Computed values

monoclinic Ga3P2As [Cm], Cm configuration
functional: DFT (PBEsol)
lattice constant a: 6.746 Å
lattice constant b: 11.69 Å
lattice constant c: 6.748 Å
density: 4.582 g/cm³
mean distance to the nearest neighbour: 2.366 Å
β of the conventional cell: 109.5 °

hexagonal AgCaP [P-62m]
functional: PET-OMAD-S+D3(BJ) (machine-learned potential)
volume: 18.2 Å³ per atom
experimental value: volume = 19.93 Å³/atom (diffraction)

fcc Ta
functional: SevenNet-0 (machine-learned potential)
energy relative to the bcc structure: 52.70 meV/atom

B2 NiMn [Pm-3m]
functional: SevenNet-l3i5 (machine-learned potential)
remark: without LO-TO splitting
top optical phonon: 223 cm⁻¹

PbCdSSe [R3m], -2% uniaxial strain along [0001]
functional: DFT (PBEsol)
mean transverse strain: 0.699 %

tetragonal AgInO2 [P4/mmm]
functional: PBEsol+D3
density of states within about 0.2 eV of the Fermi level: 0.219 states/eV per atom
mean Fermi velocity: 8.554 10⁵ m/s

cubic RbAlO2 [Fd-3m], under biaxial strain of +1.6% in the (111) plane, other dimensions fixed
functional: HSE06@PBE
calculated smallest direct gap: 4.872 eV

YSc2N3 [I4/mmm], +2.4% biaxial strain in the (001) plane, other dimensions held
functional: LAK
energy relative to the unstrained cell: 18.69 meV/atom
mean in-plane stress, positive in tension: 9.316 GPa

monoclinic Na5MnO5 [C2/c], spin-polarized, FM
functional: DFT (r2SCAN)
remark: doubtful: it includes the strain energy of another functional's geometry
energy of formation: -1.72 eV per atom

monoclinic ordered Zn0.5Cd0.5SnO3 [Cm]
functional: PBE0@PBE
calculated smallest direct gap: 3.264 eV

willemite-II Si3N4, under an applied pressure of 6 GPa
functional: DFT (PBEsol)
volume: 9.4 Å³ per atom
experimental value: Si3N4 (P63/m) at ambient pressure: volume = 10.40 Å³/atom (295 K, diffraction)

trigonal Ga5AlN6 [P3m1]
functional: GFN1-xTB (tight binding)
volume: 12.9 Å³ per atom

trigonal ordered Hg0.5Zn0.5S [P3m1]
functional: MACE-MPA-0 (machine-learned potential)
elastic constant C44: 18.43 GPa

rhombohedral MgSb2TiS6 [R3]
functional: PET-OMat-S (machine-learned potential)
remark: without LO-TO splitting
top optical phonon: 334 cm⁻¹

trigonal ordered W0.5Mo0.5STe [P3m1], +1.5% isotropic strain within the (0001) plane
functional: PBE+D3(BJ)
lattice constant a: 3.370 Å
lattice constant c: 12.88 Å
density: 7.854 g/cm³
mean distance to the nearest neighbour: 2.529 Å
shortest distance from Mo to its first shell of neighbours: 2.433 Å
longest distance from Mo to its first shell of neighbours: 2.713 Å

SnGe [P3m1]
functional: MS2
remark: doubtful: it includes the strain energy of another functional's geometry
energy of formation: 0.08 eV per atom

In2GaPAs2 [P3m1]
functional: DFT (PBE)
volume: 26.6 Å³ per atom

monoclinic La2MnSnO6 [C2/m]
functional: PET-OMat-S (machine-learned potential)
remark: without LO-TO splitting
top optical phonon: 608 cm⁻¹

cubic ScNiSb [F-43m], at the lattice parameters of ScPtSb
functional: DFT-LDA
calculated band gap: 0.22 eV
experimental value: unstrained ScNiSb (F-43m): band gap = 0.38 eV (Arrhenius fit of resistivity)

NbS2, nanosheet, isotropic in-plane strain of +3%
functional: DFT (PBE)
work function: 6.13 eV

tetragonal RuPt2Ni [P4/mmm], uniaxial [110] strain of -3.6%, laterally clamped
functional: DFT (PBEsol)
mean distance to the nearest neighbour: 2.573 Å
shortest distance from Pt to its first shell of neighbours: 2.573 Å
longest distance from Pt to its first shell of neighbours: 2.669 Å

orthorhombic ordered AgCoAl0.5Ga0.5O3 [Pmm2], +2.4% isotropic strain within the (001) plane
functional: DFT (PBEsol)
remark: not the ground state
net moment: 0.52 μB per atom

trigonal Bi2Te [P-3m1], +1.5% isotropic strain within the (0001) plane
functional: DFT (PBE)
lattice constant a: 4.504 Å
lattice constant c: 24.49 Å
density: 8.423 g/cm³
mean distance to the nearest neighbour: 3.149 Å
shortest distance from Bi to its first shell of neighbours: 3.100 Å
longest distance from Bi to its first shell of neighbours: 3.484 Å

SbInSe2Te, nanosheet, isotropic in-plane strain of +1%
functional: PBE+D3
calculated band gap: 0.27 eV